- orthorhombic Al5NbTi6 in Cmmm, under biaxial strain of +2.4% in the (010) plane, other dimensions fixed: DFT-HSE06 theoretical energy band gap 0.0 eV
- tetragonal CuIr6Fe in P4/mmm, lattice fixed to that of FePt6Cu: DFT (LDA) density of electronic states g(E) within roughly 0.2 eV on either side of the Fermi level 1.282 states/eV per atom, largest single-site spin moment (m_max) 0.000 μB
- cubic AlAg2NaF6 in Fm-3m, 1.5 GPa: PET-OMat-S (machine-learned potential) atomic volume 13 Å³ per atom
- V3PtB4 in Pmmm: PET-OMAD-S (machine-learned potential) lowest ω_opt(Γ) (< 0 if imaginary) 115.0 cm⁻¹
- tetragonal SnCs2Cl5Br in I4mm, lattice fixed to that of Cs2GeCl5Br: DD-RSH-CAM theoretical direct band gap 5.107 eV
- rhombohedral SnCd2GeS6 in R3, lattice fixed to that of Zn2SnGeS6: HSE12s theoretical energy band gap 1.5 eV
- monoclinic Bi2La8Te4SeS in C2/m: DFT-r2SCAN density of electronic states g(E) within roughly 0.4 eV on either side of the Fermi level 0.535 states/eV per atom, arithmetic mean of the Voigt and Reuss shear moduli 30.72 GPa, Hill-averaged Young's modulus 78.54 GPa, Poisson's ratio (Hill) 0.278, longitudinal acoustic velocity (polycrystalline average) 3.854 km s⁻¹, v_t (polycrystal) 2.136 km s⁻¹
- orthorhombic NiPt2 in Cmcm: DFT-PBEsol compression modulus 262 GPa
- trigonal TaW2Se4Te2 in P3m1: rVV10 heat of formation -0.3 eV atom⁻¹
- triclinic C16H8F6O6S2 in P-1, 1.5 GPa: r2SCAN+D4 atomic volume 10 Å³ per atom; vs expt.: C16H8F6O6S2 (P-1) at ambient pressure: volume = 11.34 Å³/atom (100 K, diffraction)
- trigonal Mo3WS7Se in P3m1: M11-L theoretical direct band gap 1.256 eV
- Sc2HfZr3Al6 in Imm2, Imm2 order with 67% unlike pairs: DFT-HSE06 theoretical energy band gap 0.0 eV
- rhombohedral GaTlF6 in R-3: vdW-DF-cx elastic tensor component C33 74.21 GPa, elastic tensor component C44 39.94 GPa, Poisson's ratio (Hill) 0.260, longitudinal acoustic velocity (polycrystalline average) 3.512 km s⁻¹, v_t (polycrystal) 2.001 km s⁻¹, θ_D from the mean sound velocity 278.6 K
- triclinic C14H4S12 in P-1: PET-OMat-S+D3(BJ) (machine-learned potential) atomic volume 15 Å³ per atom; vs expt.: volume = 15.67 Å³/atom (292 K, diffraction)
- orthorhombic MnRuLaSi2 in F222: MACE-MPA-0 (machine-learned potential) arithmetic mean of the Voigt and Reuss shear moduli 56.02 GPa, Hill-averaged Young's modulus 142.6 GPa, highest Γ-point phonon frequency of the simulation cell 319.6 cm⁻¹, total-energy difference E − E(ordered I-4m2) 5.609 meV atom⁻¹, Poisson's ratio (Hill) 0.273, longitudinal acoustic velocity (polycrystalline average) 5.239 km s⁻¹
- cubic PbSn3Cu2 in Pn-3m: DFT (LDA) atomic volume 22 Å³ per atom
- rhombohedral Al4InP4As in R3m: PET-OMat-S (machine-learned potential) arithmetic mean of the Voigt and Reuss shear moduli 41.20 GPa, Hill-averaged Young's modulus 104.2 GPa, elastic tensor component C11 135.5 GPa, elastic tensor component C12 46.39 GPa, elastic tensor component C13 38.13 GPa, elastic tensor component C33 148.3 GPa
- tetragonal Pt5LaAs in P4/mmm: OFR2 density of electronic states g(E) within roughly 0.2 eV on either side of the Fermi level 0.373 states/eV per atom
- tetragonal PtIr2Zr in P4/mmm: DFT-HSE06 heat of formation -1.0 eV atom⁻¹
- tetragonal Au3Cr5 in P4/mmm: DFT-PBEsol (remark: doubtful; without LO-TO splitting) maximum zone-center phonon frequency (no LO-TO splitting) 271 cm⁻¹
- monoclinic ZnN6 in P2_1/c: OFR2 (remark: doubtful: it includes the strain energy of another functional's geometry) heat of formation 0.3 eV atom⁻¹; vs expt.: ZnN6 (phase not stated): formation enthalpy = 52 kcal/mol (298.15 K)
- orthorhombic InPd2Pt3 in Fddd, 5 GPa: DFT-PBEsol atomic volume 15 Å³ per atom
- tetragonal Pt3Pu in P4/mmm: DFT-PBEsol (remark: not the ground state) theoretical energy band gap 0.0 eV; vs expt.: Pt3Pu (AuCu3 type, Pm-3m): band gap = 0 eV (metallic, no gap)
- monoclinic Ag5Pd4 in C2/m, (001) in-plane biaxial strain of -0.75%: DFT (LDA) density of electronic states g(E) within roughly 0.2 eV on either side of the Fermi level 0.344 states/eV per atom